{"formula": "epsilon-FeSi", "sg": "P213", "xc": "DFT (r2SCAN)", "volume [Å³/atom]": 10.7}
{"formula": "ordered Mg0.8Zn0.2O", "sg": "R-3m", "case": "-1% strain applied along the [0001] axis", "xc": "rigid-ion Morse (force field)", "volume [Å³/atom]": 9.4}
{"formula": "η2-AlCu", "case": "+0.8% (100) biaxial strain", "xc": "DFT (PBE)", "volume [Å³/atom]": 14.3, "measured": "unstrained AlCu (C2/m): volume = 14.03 Å³/atom (diffraction)"}
{"formula": "AlB2N2P", "sg": "Cm", "case": "+1% (001) biaxial strain", "xc": "PET-OMat-S+D3(BJ) (machine-learned potential)", "volume [Å³/atom]": 11.3}
{"formula": "PbCdSe2", "sg": "R3m", "case": "4 GPa", "xc": "DFT (PBEsol)", "volume [Å³/atom]": 30.0}
{"formula": "TiZr2O6", "sg": "Immm", "case": "10 GPa", "xc": "PET-OMat-S+D3(BJ) (machine-learned potential)", "volume [Å³/atom]": 10.0}
{"formula": "In2PbP2", "sg": "Cmcm", "case": "+0.8% uniaxial strain along [100]", "xc": "DFT (PBE)", "volume [Å³/atom]": 26.5}
{"formula": "ScHfCo2", "sg": "Fm-3m", "xc": "DFT (PBE)", "volume [Å³/atom]": 15.5}